Calculated properties

Crystal; Symmetry; System; Theory; Remark; net magnetic moment μ [Bohr magnetons per atom]; measured
NiPd; R-3m; on the lattice of NiCu; r2SCAN; -; 0.5; -
orthorhombic NiCoRuW; Pmmm, orthorhombic; +2% equibiaxial strain in (001); rev-vdW-DF2; -; 0.2; -
MnNi3Ga2; P-3m1; -1.5% biaxial strain in the (0001) plane; PBEsol+SOC; -; 0.6; -
YCo4Ga; F-43m; -2% uniaxial strain along [001]; PBEsol; -; 0.7; unstrained YCo4Ga (alloy, P6/mmm): saturation moment per atom = 0.7167 μB (4 K, magnetisation to 9 T)
MnIn; P6/mmm; -; AM05; -; 1.4; -
hexagonal vanadium ditelluride; P-6m2, hexagonal; -; rVV10; -; 0.3; -
tetragonal RuCaBa2O6; I4/m, tetragonal; -; LDA; not the ground state; 0.1; -
hexagonal InTmGd; P6_3/mmc, hexagonal; -; LDA; -; 2.7; -
cubic CoFe4Cr; F-43m, cubic; lattice fixed to that of CrFe4Pd; LDA; -; 2.2; -
cubic iron monoaluminide; Pm-3m, cubic; -; r2SCAN; -; 0.4; -
cubic GaMn2Ti; Fm-3m, cubic; -1.2% equibiaxial strain in (001); r2SCAN; doubtful; 1.2; -
tetragonal Mn2BaGe2; I4/mmm, tetragonal; -; PBEsol+SOC; -; 0.8; -